B2 PtTi [Pm-3m] by GGA-PBEsol => cell volume per atom 15.5 Å³ per atom [observed: volume 16.26 Å³/atom (diffraction)]